Relaxed structures from a DFT study of Rh on Y's site in Y3Al5O12 (Ia-3d)

They can include metastable forms and reference structures, such as a clean host or a free molecule. Learned potentials proposed many of the starting structures, and made any amorphous part.

A periodic cell (Al40O96RhY23, charge +1, atomic moments summing to 1 μB), relaxed in r2SCAN:
160
Lattice="0 0 -12.0104 0 12.0104 0 12.0104 0 0" pbc="T T T"
Al 8.992 1.495 -11.997
Al 3.01 4.505 -12.009
Y 9.019 4.493 -12.003
O 11.386 10.222 -11.671
O 5.376 1.771 -11.628
O 6.604 4.204 -11.634
O 0.602 7.788 -11.648
O 7.775 0.357 -11.399
O 4.221 5.635 -11.394
O 10.227 6.37 -11.403
O 1.801 11.544 -11.339
O 9.642 2.598 -10.781
O 2.404 3.37 -10.803
O 8.419 8.64 -10.799
O 3.625 9.347 -10.796
Al 11.95 8.992 -10.56
Y 0.042 3.009 -10.479
Al 6.008 2.982 -10.506
Y 6.021 8.993 -10.516
O 11.809 0.513 -10.187
O 0.372 5.396 -10.219
O 6.374 6.615 -10.224
O 5.588 11.408 -10.217
O 3.173 1.127 -9.648
O 8.636 4.779 -9.621
O 2.603 7.24 -9.611
O 9.424 10.8 -9.609
O 1.2 9.679 -9.474
O 7.232 2.38 -9.373
O 4.761 3.531 -9.382
O 10.818 8.396 -9.369
Rh 1.5 11.687 -9.33
Al 4.43 0.016 -9.028
Al 2.944 3.004 -8.983
Al 9.022 2.993 -9.003
Al 1.495 6.002 -9
Y 4.502 5.999 -9.01
Al 7.51 6.001 -9.015
Y 10.506 5.988 -9.001
Al 3.028 8.974 -9.024
Al 9.022 9.008 -9.012
Y 7.506 12.006 -9.011
Al 10.581 11.99 -8.991
O 1.203 2.522 -8.627
O 10.784 3.618 -8.63
O 4.788 8.439 -8.638
O 7.237 9.618 -8.649
O 3.203 10.83 -8.494
O 9.433 1.19 -8.409
O 2.652 4.814 -8.401
O 8.643 7.219 -8.409
O 11.839 11.37 -7.88
O 5.579 0.598 -7.817
O 6.365 5.391 -7.808
O 0.367 6.616 -7.788
Y 5.995 2.995 -7.506
Al 12 3.018 -7.489
Y 0.013 8.988 -7.489
Al 6.019 9.021 -7.512
O 2.388 8.653 -7.256
O 3.602 2.633 -7.224
O 8.407 3.36 -7.222
O 9.636 9.389 -7.236
O 10.221 5.636 -6.607
O 4.22 6.389 -6.623
O 7.779 11.644 -6.627
O 1.798 0.38 -6.484
O 11.41 1.783 -6.373
O 0.597 4.229 -6.353
O 6.614 7.801 -6.384
O 5.37 10.237 -6.409
Al 0.057 0.024 -6.002
Al 5.989 0.004 -6.014
Al 3.011 1.518 -5.989
Y 9.017 1.501 -6.012
Y 2.999 4.513 -6.005
Al 9.008 4.498 -6.006
Al 6.003 6.007 -6.01
Al 12.007 6.003 -5.995
Al 3.001 7.52 -6.023
Y 9.007 7.503 -6.009
Y 2.96 10.538 -5.998
Al 9.003 10.511 -6.025
O 6.604 1.785 -5.647
O 5.397 4.22 -5.64
O 11.399 7.797 -5.639
O 0.597 10.215 -5.637
O 10.251 11.636 -5.476
O 4.228 0.377 -5.389
O 7.789 5.634 -5.411
O 1.788 6.39 -5.409
O 2.405 2.655 -4.778
O 9.615 3.367 -4.787
O 3.596 8.65 -4.803
O 8.407 9.384 -4.802
Y 0.002 3.002 -4.494
Al 6.004 3.002 -4.509
Y 5.993 9.014 -4.514
Al 12.002 9.009 -4.502
O 0.349 0.606 -4.192
O 11.642 5.402 -4.21
O 5.636 6.615 -4.224
O 6.376 11.397 -4.228
O 8.646 1.199 -3.616
O 3.369 4.797 -3.605
O 9.377 7.217 -3.611
O 2.629 10.799 -3.611
O 4.791 2.4 -3.371
O 7.223 3.597 -3.373
O 1.209 8.402 -3.375
O 10.791 9.623 -3.372
Al 1.507 0.008 -3.005
Y 4.506 0.006 -3.019
Al 3.005 3.012 -3.004
Al 9.009 2.997 -3
Y 1.501 5.999 -3.008
Al 4.506 6.009 -3.008
Y 7.506 5.999 -3.008
Al 10.506 5.999 -2.998
Al 3.001 9.007 -3.016
Al 9.002 9.004 -3.011
Al 7.502 12.003 -3.006
Y 10.51 12.008 -3.008
O 10.792 2.385 -2.618
O 1.213 3.598 -2.618
O 7.217 8.405 -2.646
O 4.784 9.614 -2.637
O 2.634 1.22 -2.391
O 9.376 4.783 -2.392
O 3.37 7.223 -2.404
O 8.638 10.794 -2.392
O 6.369 0.597 -1.788
O 5.634 5.396 -1.79
O 11.642 6.603 -1.784
O 0.398 11.407 -1.767
Al 0 2.984 -1.487
Y 6.005 2.998 -1.503
Al 6.002 9.002 -1.512
Y 12.005 8.986 -1.521
O 8.397 2.623 -1.206
O 3.612 3.368 -1.21
O 9.61 8.629 -1.222
O 2.399 9.369 -1.22
O 10.224 0.369 -0.568
O 1.793 5.633 -0.606
O 7.795 6.362 -0.602
O 4.194 11.648 -0.611
O 0.613 1.752 -0.354
O 11.416 4.204 -0.357
O 5.402 7.785 -0.378
O 6.593 10.218 -0.367
Y 2.989 1.518 -0.019
Al 0.001 5.991 0
Al 6.01 5.996 -0.003
Y 3.007 7.486 -0.021
Al 9.01 7.495 -0.005
Al 3.061 10.457 -0.014
Y 8.991 10.502 -0.014
Al 5.989 12.005 0.001
Al 11.984 11.994 -0.034

A periodic cell (Al40O96RhY23, charge -3, atomic moments summing to 1 μB), relaxed in r2SCAN:
160
Lattice="0 0 -12.0104 0 12.0104 0 12.0104 0 0" pbc="T T T"
Al 9.017 1.499 -12.005
Y 9.017 4.499 -11.996
Al 0 5.982 -12.006
Al 9.004 7.505 -12.003
Y 9.025 10.514 -11.99
Al 0.021 12.001 -11.965
Y 2.976 1.449 -11.914
O 5.44 1.789 -11.662
O 0.584 7.76 -11.692
O 6.615 4.211 -11.642
O 11.383 10.198 -11.641
O 1.783 11.611 -11.593
O 7.803 0.363 -11.412
O 4.237 5.614 -11.441
O 10.216 6.374 -11.4
O 9.574 2.654 -10.797
O 2.389 3.39 -10.796
O 8.404 8.637 -10.791
O 3.672 9.338 -10.84
Y 0.027 2.906 -10.458
Al 5.997 2.997 -10.507
Y 6.003 9.013 -10.511
Al 12.005 8.963 -10.537
O 11.53 0.669 -10.306
O 0.376 5.423 -10.222
O 6.401 6.588 -10.241
O 5.652 11.419 -10.241
O 3.484 1.297 -9.677
O 2.696 7.144 -9.665
O 8.645 4.796 -9.61
O 9.386 10.806 -9.607
O 1.304 9.358 -9.494
O 7.21 2.403 -9.372
O 4.806 3.639 -9.373
O 10.789 8.414 -9.379
Al 4.45 0.004 -9.038
Y 7.507 -0.001 -9.009
Al 10.564 0.03 -9.013
Al 2.982 2.957 -8.999
Al 9.005 3.004 -9.004
Al 1.527 5.987 -9.005
Y 4.523 5.973 -9.016
Al 7.52 6.008 -9.006
Y 10.536 6.015 -8.996
Al 3.046 8.949 -9.029
Al 9.023 9.024 -8.997
O 4.843 8.302 -8.654
O 7.216 9.615 -8.651
O 1.22 2.584 -8.609
O 10.77 3.612 -8.617
O 9.362 1.233 -8.418
O 2.679 4.806 -8.367
O 8.645 7.222 -8.401
O 3.608 10.624 -8.422
Rh 1.502 11.369 -8.367
O 5.628 0.598 -7.804
O 6.397 5.403 -7.785
O 0.388 6.566 -7.789
O 11.406 11.424 -7.622
Y 5.989 2.981 -7.512
Al 12.001 3.019 -7.481
Al 6.004 9 -7.518
Y 0.1 9.148 -7.544
O 3.631 2.633 -7.196
O 8.388 3.38 -7.21
O 2.438 8.539 -7.244
O 9.564 9.37 -7.209
O 10.219 5.636 -6.605
O 4.241 6.358 -6.574
O 7.798 11.652 -6.613
O 1.699 0.485 -6.356
O 6.614 7.788 -6.374
O 5.449 10.21 -6.368
O 11.342 1.831 -6.336
O 0.597 4.228 -6.332
Y 2.903 10.546 -6.146
Al 3.008 1.528 -5.961
Y 9.01 1.502 -6.012
Y 2.998 4.505 -6.016
Al 9.003 4.509 -6.003
Al 0.008 6.022 -6.01
Al 6.016 6.003 -6.004
Al 3.025 7.496 -5.984
Y 9.029 7.521 -6.017
Al 9.009 10.52 -5.998
Al 5.991 11.999 -6.022
Al 11.968 0.021 -5.947
O 6.609 1.782 -5.635
O 5.419 4.213 -5.631
O 11.408 7.791 -5.646
O 0.565 10.246 -5.537
O 4.224 0.371 -5.411
O 7.796 5.642 -5.39
O 1.799 6.37 -5.377
O 10.171 11.657 -5.3
O 2.419 2.684 -4.758
O 9.59 3.385 -4.776
O 3.605 8.648 -4.789
O 8.399 9.377 -4.786
Al 6.009 2.994 -4.503
Y 12.007 3.004 -4.487
Y 5.984 9.019 -4.519
Al 11.988 8.986 -4.494
O 11.635 5.409 -4.213
O 5.642 6.607 -4.212
O 6.369 11.404 -4.22
O 0.307 0.657 -4.142
O 8.613 1.232 -3.586
O 3.38 4.791 -3.583
O 9.371 7.214 -3.605
O 2.614 10.791 -3.564
O 4.797 2.392 -3.372
O 7.215 3.613 -3.369
O 1.204 8.379 -3.368
O 10.772 9.577 -3.356
Y 10.49 0.008 -2.97
Al 3.002 2.997 -2.98
Al 8.998 3.007 -2.993
Y 1.501 6.001 -3
Al 4.51 6.004 -2.999
Y 7.507 6.007 -3.006
Al 10.503 6.001 -3.002
Al 2.995 9.012 -3.02
Al 8.997 9.007 -3.001
Al 1.475 12.007 -2.985
Y 4.478 11.999 -3.013
Al 7.493 12.008 -3.006
O 10.777 2.433 -2.612
O 1.21 3.619 -2.616
O 7.217 8.392 -2.641
O 4.794 9.608 -2.634
O 2.627 1.213 -2.421
O 9.366 4.796 -2.393
O 3.378 7.215 -2.407
O 8.616 10.787 -2.4
O 6.368 0.602 -1.794
O 5.647 5.395 -1.794
O 11.633 6.584 -1.789
O 0.324 11.369 -1.804
Y 5.997 2.988 -1.496
Al 12.007 3.011 -1.48
Y 0.004 9.018 -1.504
Al 6.011 9.005 -1.507
O 8.398 2.634 -1.209
O 3.617 3.346 -1.21
O 9.595 8.633 -1.211
O 2.406 9.334 -1.226
O 10.207 0.365 -0.637
O 1.794 5.617 -0.617
O 7.798 6.371 -0.612
O 4.244 11.62 -0.609
O 0.614 1.788 -0.388
O 5.423 7.778 -0.383
O 6.626 10.213 -0.378
O 11.396 4.212 -0.344
Al 3.006 4.482 -0.009
Al 6.016 5.995 -0.005
Y 3.006 7.489 -0.003
Al 3.013 10.483 -0.018
Al 6.008 12.006 -0.002

A periodic cell (Al20O48RhY11, charge -3, atomic moments summing to 1.1 μB), relaxed in r2SCAN with forces of up to 0.12 eV/Å left:
80
Lattice="6.0052 6.0052 -6.0052 6.0052 6.0052 6.0052 6.0052 -6.0052 -6.0052" pbc="T T T"
O 11.561 0.672 -10.299
Al 10.596 0.002 -9.018
O 13.257 2.528 -8.599
O 9.384 1.213 -8.451
Al 11.996 3.015 -7.504
O 8.416 3.336 -7.251
O 7.798 -0.372 -6.649
O 6.611 -4.219 -6.418
O 11.358 1.797 -6.385
O 12.596 4.214 -6.351
Al 8.994 -1.518 -6.036
Al 11.918 -0.038 -5.969
Y 9 1.486 -6.033
Al 9.008 4.489 -6.041
Y 15.029 4.51 -5.99
Al 6.031 5.997 -5.964
O 6.61 1.783 -5.682
O 7.79 5.619 -5.596
O 10.165 -0.383 -5.36
O 13.804 6.374 -5.408
O 8.369 -2.615 -4.811
O 14.448 2.655 -4.838
O 9.624 3.344 -4.839
Y 6.024 -3.09 -4.496
Al 6.006 2.975 -4.519
Y 11.992 2.983 -4.505
O 6.376 -0.581 -4.242
O 11.635 5.431 -4.229
O 12.258 0.628 -4.136
O 9.506 7.316 -3.765
O 8.653 1.185 -3.642
O 15.397 4.793 -3.605
O 4.776 2.393 -3.385
O 7.237 3.422 -3.405
O 13.21 8.384 -3.394
Y 4.487 0.009 -3.042
Al 7.502 -0.002 -3.024
Y 10.484 0 -2.959
Al 8.985 2.984 -3.036
Al 10.454 6.028 -2.995
Y 13.514 6.003 -3.028
O 4.786 -2.404 -2.652
O 13.206 3.604 -2.668
O 10.793 2.351 -2.634
O 2.61 1.208 -2.456
O 8.635 -1.199 -2.404
O 9.566 4.614 -2.421
Rh 8.1 6.283 -2.197
O 6.367 0.564 -1.813
O 11.664 6.607 -1.81
O 5.476 5.347 -1.674
Al 11.992 3.008 -1.517
Y 6.043 3.112 -1.549
Y 12.014 9.03 -1.522
O 8.38 2.597 -1.226
O 3.548 3.329 -1.228
O 9.695 8.744 -1.22
O 4.232 -0.393 -0.636
O 10.215 0.367 -0.619
O 11.45 4.208 -0.352
Y 8.966 4.566 -0.118
O 7.657 6.392 -0.123
Al 9.03 7.495 -0.114
Al 5.994 0.008 -0.02
Y 2.975 1.458 0.029
Al 9.013 1.511 -0.002
Al 12.006 5.995 -0.024
O 5.426 1.786 0.294
O 6.567 4.193 0.397
O 11.408 10.216 0.383
O 10.253 6.394 0.589
O 9.585 2.674 1.184
Al 5.976 2.96 1.48
O 8.619 4.785 2.415
O 4.795 3.627 2.605
Al 3.014 3.003 2.977
Al 9.006 3 2.964
Al 7.47 5.997 2.983
Al 9.008 8.997 2.974
O 6.344 5.362 4.198

A periodic cell (Al20O48RhY11, charge -3, atomic moments summing to 1 μB), relaxed in r2SCAN with forces of up to 0.18 eV/Å left:
80
Lattice="6.0052 6.0052 -6.0052 6.0052 6.0052 6.0052 6.0052 -6.0052 -6.0052" pbc="T T T"
O 11.563 0.657 -10.294
Al 10.594 0.003 -9.009
O 13.269 2.48 -8.592
O 9.385 1.212 -8.438
Al 12.017 2.996 -7.498
O 8.422 3.335 -7.242
O 7.804 -0.377 -6.64
O 6.621 -4.227 -6.409
O 11.362 1.794 -6.37
O 12.615 4.201 -6.346
Al 9 -1.519 -6.023
Al 11.935 -0.03 -5.955
Y 9.013 1.477 -6.028
Al 9.018 4.486 -6.029
Y 15.036 4.503 -5.99
Al 6.041 5.989 -5.959
O 6.615 1.769 -5.677
O 7.802 5.616 -5.57
O 10.179 -0.388 -5.352
O 13.818 6.362 -5.401
O 8.372 -2.617 -4.801
O 14.467 2.66 -4.81
O 9.637 3.331 -4.839
Y 6.036 -3.106 -4.485
Al 6.016 2.962 -4.515
Y 11.997 2.987 -4.494
O 6.386 -0.593 -4.233
O 11.647 5.432 -4.229
O 12.283 0.621 -4.134
O 9.568 7.346 -3.777
O 8.668 1.168 -3.634
O 15.405 4.79 -3.593
O 4.795 2.391 -3.368
O 7.259 3.408 -3.415
O 13.214 8.377 -3.385
Y 4.506 0.002 -3.022
Al 7.518 -0.021 -3.019
Y 10.501 -0.017 -2.956
Al 3.02 2.993 -3.01
Al 9.003 2.961 -3.032
Al 10.456 6.037 -2.99
Y 13.515 5.993 -3.021
Al 9.023 8.983 -3.023
O 13.215 3.599 -2.654
O 4.801 -2.415 -2.639
O 10.808 2.332 -2.628
O 8.647 -1.221 -2.393
O 2.628 1.204 -2.441
O 9.598 4.59 -2.44
Rh 8.067 6.09 -2.2
O 6.388 0.546 -1.808
O 11.667 6.599 -1.794
O 5.487 5.361 -1.667
Al 11.999 2.998 -1.507
Y 6.082 3.136 -1.543
Y 12.022 9.019 -1.514
O 8.399 2.584 -1.222
O 3.561 3.332 -1.213
O 9.681 8.698 -1.216
O 4.244 -0.397 -0.626
O 10.225 0.354 -0.617
O 11.453 4.196 -0.341
O 7.67 6.436 -0.157
Y 8.972 4.551 -0.092
Al 9.043 7.502 -0.064
Al 6.011 0.006 -0.018
Y 2.993 1.456 0.04
Al 9.027 1.499 0.007
Al 12.014 5.982 -0.014
O 5.458 1.794 0.28
O 6.583 4.208 0.418
O 11.414 10.2 0.384
O 10.258 6.386 0.601
O 9.593 2.658 1.197
Al 5.981 2.96 1.487
O 8.634 4.782 2.425
O 4.811 3.637 2.623
Al 9.016 2.995 2.973
Al 7.487 5.995 2.997
O 6.362 5.36 4.211

A periodic cell (Al20O48RhY11, charge +4), relaxed in HSE06 with forces of up to 0.22 eV/Å left:
80
Lattice="6.0052 6.0052 -6.0052 6.0052 6.0052 6.0052 6.0052 -6.0052 -6.0052" pbc="T T T"
O 11.91 0.665 -10.029
Al 10.569 -0.011 -8.995
Al 9.034 2.96 -9.011
O 13.233 2.21 -8.51
O 9.426 1.181 -8.408
Al 11.947 2.945 -7.453
O 8.478 3.306 -7.223
O 7.773 -0.358 -6.595
O 12.56 4.179 -6.353
O 6.653 -4.295 -6.339
O 11.371 1.732 -6.337
Y 14.952 4.52 -6.052
Al 8.971 -1.514 -5.983
Al 11.975 -0.024 -5.968
Y 8.993 1.456 -6.005
Al 9.123 4.369 -6.008
Al 11.975 5.975 -5.964
O 6.592 1.879 -5.624
O 10.217 -0.404 -5.406
O 13.76 6.374 -5.415
O 7.62 5.193 -5.318
O 8.37 -2.666 -4.767
O 14.47 2.646 -4.811
O 9.634 3.323 -4.708
Al 5.891 3.139 -4.635
Y 6.03 -2.962 -4.504
Y 12.088 2.964 -4.484
O 6.364 -0.583 -4.224
O 12.428 0.58 -4.249
O 11.583 5.382 -4.18
O 7.276 4.58 -4.061
O 8.623 1.241 -3.562
O 15.435 4.809 -3.614
O 9.131 7.095 -3.63
O 13.24 8.384 -3.363
O 4.953 2.537 -3.326
Y 10.518 -0.069 -3.042
Y 4.518 -0.035 -3.005
Al 7.479 0.009 -2.987
Al 9.206 2.891 -2.957
Al 3.047 3.042 -3.006
Al 10.431 6.01 -2.998
Y 13.511 5.998 -3.001
O 4.845 -2.415 -2.653
Rh 7.465 6.215 -2.73
O 10.881 2.388 -2.599
O 13.278 3.599 -2.623
O 8.597 -1.244 -2.423
O 2.703 1.231 -2.424
O 9.095 4.932 -2.343
O 5.828 5.365 -1.855
O 6.336 0.592 -1.756
O 11.584 6.606 -1.791
Al 12.093 2.985 -1.47
Y 12.026 8.984 -1.544
Y 5.987 2.906 -1.39
O 8.372 2.674 -1.295
O 9.627 8.64 -1.271
O 3.633 3.367 -1.178
O 7.79 6.444 -0.751
O 4.138 -0.355 -0.557
O 10.192 0.41 -0.623
O 11.402 4.186 -0.372
Al 11.914 -0.008 -0.123
Y 2.987 1.521 -0.04
Al 8.956 1.511 -0.027
Al 11.991 6.009 -0.004
Al 9.071 7.547 -0.039
Y 8.995 4.49 0.068
O 11.258 10.286 0.246
O 5.353 1.784 0.412
O 6.631 4.214 0.372
O 10.19 6.363 0.61
O 9.62 2.609 1.187
Al 6.029 2.996 1.518
O 8.673 4.769 2.403
O 4.781 3.569 2.619
Al 3.02 3.005 3.001
Al 7.557 6.012 2.986
O 6.406 5.414 4.192

A periodic cell (Al20O48RhY11, charge +2), relaxed in HSE06 with forces of up to 0.13 eV/Å left:
80
Lattice="6.0052 6.0052 -6.0052 6.0052 6.0052 6.0052 6.0052 -6.0052 -6.0052" pbc="T T T"
O 11.932 0.703 -9.961
Al 10.582 0.002 -8.97
Al 9.039 2.987 -8.995
O 13.251 2.281 -8.538
O 9.423 1.195 -8.392
Al 11.959 2.988 -7.451
O 8.435 3.357 -7.209
O 7.778 -0.375 -6.616
O 6.598 -4.212 -6.355
O 12.604 4.201 -6.357
O 11.378 1.767 -6.345
Al 8.992 -1.511 -6.014
Al 11.969 -0.004 -5.975
Y 8.983 1.492 -6
Al 9.016 4.498 -5.98
Y 15.039 4.523 -5.976
Al 11.999 6.004 -6
O 6.578 1.774 -5.672
O 10.23 -0.392 -5.443
O 7.805 5.644 -5.416
O 13.803 6.364 -5.395
O 8.399 -2.636 -4.77
O 14.425 2.647 -4.809
O 9.597 3.372 -4.752
Y 6.033 -2.937 -4.527
Al 5.996 2.978 -4.512
Y 12 3.019 -4.484
O 6.354 -0.606 -4.23
O 12.409 0.587 -4.242
O 11.585 5.402 -4.194
O 8.673 1.139 -3.629
O 15.449 4.818 -3.598
O 9.201 7.202 -3.549
O 4.778 2.377 -3.375
O 7.219 3.426 -3.369
O 13.253 8.404 -3.371
Y 4.504 0.015 -2.986
Al 7.495 -0.02 -3.01
Y 10.524 -0.014 -3.011
Al 8.931 2.901 -3.039
Al 3.021 3.002 -3.002
Al 10.45 6.029 -3.003
Y 13.517 6.006 -3
Rh 7.528 6.306 -2.752
O 4.845 -2.409 -2.648
O 10.764 2.445 -2.633
O 13.232 3.605 -2.644
O 8.63 -1.233 -2.396
O 2.63 1.215 -2.39
O 9.067 5.052 -2.349
O 6.384 0.598 -1.786
O 5.857 5.44 -1.844
O 11.603 6.609 -1.813
Y 6.047 2.962 -1.526
Al 12.008 3.001 -1.507
Y 12.05 9.019 -1.503
O 8.449 2.638 -1.205
O 3.629 3.385 -1.219
O 9.665 8.683 -1.232
O 7.78 6.505 -0.767
O 4.214 -0.367 -0.604
O 10.279 0.365 -0.521
O 11.368 4.222 -0.398
Al 0.087 -0.033 -0.051
Y 2.981 1.493 -0.036
Al 9.03 1.494 0.016
Y 8.989 4.48 0.049
Al 11.989 6.009 -0.027
Al 9.073 7.568 -0.024
O 6.642 4.236 0.35
O 5.392 1.785 0.388
O 11.448 10.251 0.391
O 10.17 6.353 0.582
O 9.66 2.616 1.227
Al 6.041 3.002 1.488
O 8.667 4.778 2.396
O 4.811 3.594 2.613
Al 3.067 3.059 3.002
Al 7.533 5.997 2.99
O 6.385 5.394 4.187

A periodic cell (Al20O48RhY11, charge +1, net moment 1 μB), relaxed in HSE06 with forces of up to 0.16 eV/Å left:
80
Lattice="6.0052 6.0052 -6.0052 6.0052 6.0052 6.0052 6.0052 -6.0052 -6.0052" pbc="T T T"
O 11.84 0.492 -10.173
Al 10.598 -0.021 -8.976
Al 9.023 2.992 -9.002
Al 14.941 3.004 -8.974
O 13.199 2.554 -8.63
O 9.441 1.188 -8.402
Al 11.995 3.021 -7.483
O 8.414 3.348 -7.209
O 7.79 -0.362 -6.613
O 11.418 1.781 -6.364
O 6.62 -4.243 -6.347
O 12.587 4.227 -6.326
Al 9.014 -1.495 -6.01
Y 9.027 1.482 -6.024
Al 9.072 4.444 -6.007
Y 14.989 4.509 -6.006
Al 11.992 6.004 -5.977
O 6.599 1.785 -5.647
O 10.254 -0.37 -5.452
O 13.787 6.379 -5.387
O 7.809 5.528 -5.306
O 8.418 -2.628 -4.8
O 14.437 2.668 -4.766
O 9.635 3.331 -4.778
Al 5.941 2.987 -4.551
Y 6.044 -2.979 -4.463
Y 12.033 2.989 -4.488
O 6.38 -0.613 -4.206
O 12.353 0.614 -4.168
O 11.594 5.416 -4.186
O 8.625 1.219 -3.599
O 15.431 4.808 -3.578
O 9.137 7.111 -3.63
O 7.203 3.69 -3.466
O 4.823 2.399 -3.344
Rh 7.507 5.661 -3.335
O 13.228 8.387 -3.35
Y 4.506 -0.009 -2.997
Al 7.498 -0.004 -2.983
Y 10.508 -0.008 -2.999
Al 3.022 3.017 -2.991
Al 9.037 2.958 -3.005
Al 10.42 6.022 -3.01
Y 13.513 6 -2.995
O 4.773 -2.378 -2.617
O 10.794 2.425 -2.609
O 13.236 3.607 -2.616
O 9.178 4.826 -2.497
O 8.666 -1.179 -2.374
O 2.645 1.218 -2.384
O 5.875 5.364 -1.882
O 6.363 0.605 -1.771
O 11.578 6.596 -1.802
Y 6.023 2.982 -1.47
Al 12.024 2.999 -1.476
Y 11.993 8.974 -1.507
O 8.393 2.646 -1.227
O 3.639 3.376 -1.205
O 9.6 8.635 -1.208
O 4.185 -0.355 -0.589
O 10.224 0.381 -0.565
O 11.386 4.216 -0.372
O 7.819 6.369 -0.433
Al 11.981 -0.016 -0.03
Y 2.985 1.518 -0.006
Al 8.994 1.514 0.01
Y 8.968 4.528 0.037
Al 6.076 6.025 0.015
Al 11.995 5.997 0.004
Al 9.023 7.516 0.032
O 11.382 10.22 0.341
O 5.369 1.784 0.387
O 6.595 4.194 0.389
O 10.24 6.376 0.638
O 9.632 2.617 1.228
Al 5.999 2.984 1.522
O 8.634 4.789 2.404
O 4.758 3.542 2.648
Al 7.515 6.011 3.012
O 6.387 5.396 4.235

A periodic cell (Al20O48RhY11, net moment 2 μB), relaxed in HSE06:
80
Lattice="6.0052 6.0052 -6.0052 6.0052 6.0052 6.0052 6.0052 -6.0052 -6.0052" pbc="T T T"
O 11.821 0.568 -10.136
Al 10.585 -0.018 -8.978
Al 9.022 2.989 -9.002
Al 14.972 2.987 -8.988
O 13.224 2.524 -8.621
O 9.421 1.188 -8.404
Al 12.005 3.014 -7.487
O 8.414 3.339 -7.217
O 7.792 -0.368 -6.617
O 6.607 -4.224 -6.358
O 11.405 1.785 -6.366
O 12.598 4.22 -6.333
Al 9.011 -1.503 -6.015
Y 9.018 1.483 -6.011
Al 9.031 4.473 -6.014
Y 15.011 4.506 -5.999
Al 6.024 5.982 -6.008
Al 11.998 6.001 -5.989
O 6.599 1.776 -5.656
O 10.242 -0.376 -5.439
O 7.788 5.579 -5.43
O 13.796 6.37 -5.389
O 8.409 -2.626 -4.799
O 14.426 2.662 -4.774
O 9.621 3.354 -4.788
Y 6.046 -2.996 -4.468
Al 5.982 2.977 -4.52
Y 12.013 2.998 -4.489
O 6.38 -0.609 -4.208
O 12.347 0.616 -4.178
O 11.604 5.406 -4.189
O 9.246 7.166 -3.655
O 8.651 1.196 -3.609
O 15.419 4.805 -3.587
O 4.799 2.388 -3.356
O 7.226 3.555 -3.415
O 13.226 8.383 -3.356
Rh 7.502 5.802 -3.196
Y 4.503 -0.009 -2.999
Al 7.51 -0.011 -2.991
Y 10.507 -0.012 -2.996
Al 3.015 3.005 -2.993
Al 8.989 2.986 -3.012
Al 10.432 6.021 -3.008
Y 13.511 5.997 -2.996
O 4.783 -2.391 -2.621
O 10.776 2.444 -2.616
O 13.227 3.605 -2.624
O 8.668 -1.192 -2.372
O 2.634 1.207 -2.394
O 9.193 4.866 -2.423
O 6.373 0.594 -1.782
O 5.774 5.342 -1.835
O 11.597 6.594 -1.801
Y 6.029 2.998 -1.496
Al 12.011 3.006 -1.483
Y 11.998 8.989 -1.504
O 8.407 2.637 -1.207
O 3.619 3.364 -1.21
O 9.612 8.631 -1.203
O 4.208 -0.368 -0.601
O 10.242 0.374 -0.545
O 7.793 6.38 -0.459
O 11.389 4.219 -0.367
Y 2.981 1.494 0.009
Al 9.007 1.506 0.018
Y 8.968 4.53 0.019
Al 6.048 6.012 0.001
Al 11.996 5.997 0
Al 9.014 7.512 0.027
O 5.39 1.779 0.373
O 6.604 4.195 0.389
O 11.398 10.211 0.367
O 10.232 6.373 0.627
O 9.629 2.623 1.23
Al 6.002 2.98 1.512
O 8.633 4.785 2.408
O 4.772 3.558 2.64
Al 7.504 6.003 3.006
O 6.365 5.386 4.216

A periodic cell (Al20O48RhY11, charge -1, net moment 3 μB), relaxed in HSE06 with forces of up to 0.13 eV/Å left:
80
Lattice="6.0052 6.0052 -6.0052 6.0052 6.0052 6.0052 6.0052 -6.0052 -6.0052" pbc="T T T"
O 11.617 0.639 -10.235
Al 10.544 -0.005 -9.002
Al 9.011 2.997 -9.006
O 13.237 2.476 -8.626
O 9.379 1.203 -8.401
Al 12.013 3.001 -7.499
O 8.408 3.347 -7.21
O 7.8 -0.369 -6.607
O 6.62 -4.222 -6.377
O 11.399 1.788 -6.369
O 12.607 4.209 -6.348
Al 9.011 -1.511 -6.006
Al 6.002 -0.012 -5.997
Y 9.013 1.49 -6.002
Al 9.004 4.492 -6
Y 15.018 4.498 -6.001
Al 6.006 5.999 -5.985
Al 12.004 6.002 -5.995
O 6.605 1.784 -5.645
O 10.223 -0.374 -5.404
O 7.773 5.611 -5.446
O 13.805 6.36 -5.39
O 8.401 -2.633 -4.791
O 14.416 2.646 -4.786
O 9.625 3.362 -4.792
Y 6.023 -3.048 -4.482
Al 6.008 2.994 -4.501
Y 12.007 2.993 -4.492
O 6.373 -0.598 -4.204
O 12.36 0.607 -4.198
O 11.638 5.401 -4.204
O 8.657 1.197 -3.606
O 15.384 4.791 -3.594
O 9.385 7.215 -3.645
O 4.798 2.395 -3.361
O 7.24 3.547 -3.381
O 13.217 8.392 -3.358
Rh 7.507 5.931 -3.057
Y 4.501 -0.006 -2.995
Al 7.514 -0.008 -2.995
Y 10.511 -0.009 -2.997
Al 3.009 2.998 -2.992
Al 9.008 3.009 -2.996
Al 10.475 5.998 -2.994
Y 13.509 5.998 -2.995
Al 8.995 8.979 -2.994
O 4.789 -2.404 -2.629
O 10.8 2.393 -2.625
O 13.219 3.605 -2.633
O 8.66 -1.207 -2.382
O 2.635 1.205 -2.406
O 9.4 4.765 -2.35
O 6.373 0.582 -1.785
O 5.627 5.349 -1.779
O 11.637 6.599 -1.786
Y 6.019 3.03 -1.507
Al 12.01 3.003 -1.489
Y 12.004 8.998 -1.498
O 8.395 2.617 -1.205
O 3.592 3.346 -1.202
O 9.62 8.63 -1.202
O 4.21 -0.374 -0.594
O 10.218 0.363 -0.595
O 7.781 6.375 -0.518
O 11.422 4.204 -0.341
Y 2.987 1.48 0.04
Al 9.008 1.499 0.014
Y 8.991 4.515 -0.031
Al 6.019 6 -0.015
Al 9.005 7.501 0.011
O 5.416 1.786 0.357
O 6.614 4.203 0.382
O 11.394 10.208 0.375
O 10.224 6.366 0.613
O 9.594 2.647 1.214
Al 6.002 2.988 1.504
O 8.638 4.789 2.417
O 4.791 3.59 2.642
Al 7.499 6 3.008
O 6.357 5.388 4.213
